At the DFT-PBE level, Ga3P2As (No. 9) (-1% biaxial strain in the (001) plane) shows a volume of 21.8 Å3/atom.
According to rev-vdW-DF2, Hf2ZrTiSe8 (No. 164) has a volume of 24.2 Å3/atom.
According to vdW-DF, In4AuSb5 (No. 160) has a volume of 37.8 Å3/atom.
According to DFT-PBEsol, CsCl-type YZn (-1% biaxial strain in the (111) plane) has a volume of 21.5 Å3/atom. Measurements on unstrained YZn (Pm-3m) find a volume of 22.90 Å³/atom (diffraction).
At the DFT (LDA) level, PNbO4 (No. 65) shows a volume of 9.2 Å3/atom.
According to DFT-PBEsol, Ba3HfTi2O9 (No. 38) has a volume of 13.3 Å3/atom.
At the PET-OMAD-S (machine-learned potential) level, AgAu2Sn (No. 216) shows a volume of 18.5 Å3/atom.
According to DFT-PBEsol, LaB5C (No. 99) has a volume of 9.8 Å3/atom.
At the SevenNet-l3i5 (machine-learned potential) level, CoZnOTe (No. 160) (-0.5% biaxial strain in the (0001) plane) shows a volume of 16.1 Å3/atom.
According to PBEsol+D3(BJ), HgAsSe2 (No. 166) has a volume of 21.5 Å3/atom.
According to optB88-vdW, Cd8SSe3Te4 (No. 12) has a volume of 26.4 Å3/atom.
According to Tersoff (force field), silica (No. 5) (-1% biaxial strain in the (001) plane) has a volume of 18.6 Å3/atom. Measurements on unstrained SiO2 (P3221) find a volume of 12.56 Å³/atom (diffraction).
According to DFT-PBEsol, AlGe2TaO6 (No. 123) has a volume of 11.4 Å3/atom.
According to MACE-MPA-0 (machine-learned potential), Mg5Au (R32) has a volume of 20.4 Å3/atom.
At the MACE-MPA-0 (machine-learned potential) level, α-Sr2VO4 (I4/mmm) shows a volume of 13.7 Å3/atom. Measurements on it find a volume of 13.22 Å³/atom (diffraction).
At the revPBE level, InAs (P63/mmc) shows a volume of 25.1 Å3/atom. In experiments on InAs (F-43m), the volume is 27.79 Å³/atom (diffraction).
According to DFT (LDA), HfSnS2Se2 (No. 156) has a volume of 22.9 Å3/atom.
At the MACE-MPA-0 (machine-learned potential) level, InAl2GaO6 (R3) shows a volume of 10.1 Å3/atom.
According to DFT-PBE, HfZr4C2N3 (Cm) (-2.4% biaxial strain in the (001) plane) has a volume of 12.0 Å3/atom.
At the MACE-MPA-0 (machine-learned potential) level, FeCoNi (No. 10) (+0.8% uniaxial strain along [001]) shows a volume of 11.4 Å3/atom.
At the SevenNet-0+D3(BJ) (machine-learned potential) level, NaMgAs (No. 129) (+1.2% biaxial strain in the (001) plane) shows a volume of 22.2 Å3/atom. When unstrained NaMgAs (P4/nmm) is measured, the volume is 23.26 Å³/atom (diffraction).
At the DFT-PBEsol level, In3Ga2AlN6 (No. 156) shows a volume of 13.2 Å3/atom.
At the DFT-PBEsol level, C7Si (No. 156) shows a volume of 6.8 Å3/atom.
At the GFN1-xTB (tight binding) level, Mo4S4Se3Te (No. 6) (remark: doubtful: it relaxed to a cell whose proportions differ from the given one's by over 8%) shows a volume of 19.0 Å3/atom.